| Compound | Space group | Case | experimental value | Functional | Remark | Result |
|---|---|---|---|---|---|---|
| ordered FeCoSi₀.₂₅Ge₀.₇₅ | Cc, monoclinic | - | - | PBEsol | - | net moment 0.83 μB per atom |
| bcc phosphorus | - | - | - | PET-OMat-S (machine-learned potential) | doubtful: it includes the strain energy of another functional's geometry | energy relative to the R-3m structure 681.1 meV/atom |
| 21R-SiC | R3m | at 2 GPa | - | r²SCAN | - | change in volume -0.861 % |
| delafossite silver indium oxide | - | -2% biaxial strain in the (11-20) plane | - | GAM | - | mean electron mass 0.27 electron masses |
| L12 TiPd₃ | - | - | volume = 13.94 Å³/atom (diffraction) | mBEEF | - | volume 14.5 Å³ per atom |
| intermetallic Zr₄RhMn | I422, tetragonal | - | - | r²SCAN | - | density of states within about 0.2 eV of the Fermi level 0.990 states/eV per atom |
| MgGeO₂ | Cm, monoclinic | - | - | rev-vdW-DF2 | doubtful: it relaxed to a cell whose proportions differ from the given one's by over 8% | energy of formation -1.96 eV per atom |
| BaAuBiSe₃ (barium gold bismuth selenide) | P2₁/m, monoclinic | - | - | PET-OMat-S (machine-learned potential) | - | bulk modulus 32 GPa |